formula	space group	case	functional	result	measured
HfTi5N6	P4/mmm	-	HSE06	DOS within ~0.4 eV of EF 0.294 states/eV per atom	-
W4C3	Cmmm	with the lattice vectors of V4C3	r²SCAN	DOS within ~0.2 eV of EF 0.313 states/eV per atom	-
cesium lead bromide	R-3c	ε_biax = -3% in the (0001) plane	LDA	calculated band-gap energy 1.40 eV	-
Rh2FeGa	P4/mmm	-	MACE-MPA-0 (machine-learned potential)	atomic volume 13.8 Å³/atom	-
NbMoAl	Imma	-	PET-OMat-S (machine-learned potential)	Hill-averaged shear modulus GH 85.61 GPa; E_Hill 220.9 GPa; Voigt-Reuss-Hill Poisson ratio ν_VRH 0.290; polycrystalline longitudinal sound velocity 6.341 km s⁻¹; polycrystalline shear wave velocity 3.448 km s⁻¹; θD from elastic constants 449.0 K	-
Cd2LaS3	P-3m1	-	HSE06	calculated band-gap energy 0.00 eV	-
KGdTe2	R-3m	under uniaxial strain of +1.6% in the [0001] direction	LDA+U	largest local spin magnetic moment μ_spin 6.898 μB	-
WHf3S8	P-6m2	-	optB88-vdW	atomic volume 21.1 Å³/atom	-
ZrNbMoN3	P6322	-	r²SCAN	formation energy per atom -1.06 eV/atom	-
Y2S3	C2/c	-	PET-OMat-S+D3(BJ) (machine-learned potential)	atomic volume 24.9 Å³/atom	Y2S3 (P21/m): volume 23.57 Å³/atom (293 K, diffraction)
Ti4GaC2P	P-6m2	-	r2SCAN+SOC	atomic volume 13.1 Å³/atom	-
Tl4As3Bi	Amm2	-	PBEsol	DOS within ~0.2 eV of EF 0.174 states/eV per atom; Hill-averaged shear modulus GH 13.42 GPa; E_Hill 36.25 GPa; Voigt-Reuss-Hill Poisson ratio ν_VRH 0.351; polycrystalline longitudinal sound velocity 2.712 km s⁻¹; polycrystalline shear wave velocity 1.300 km s⁻¹	-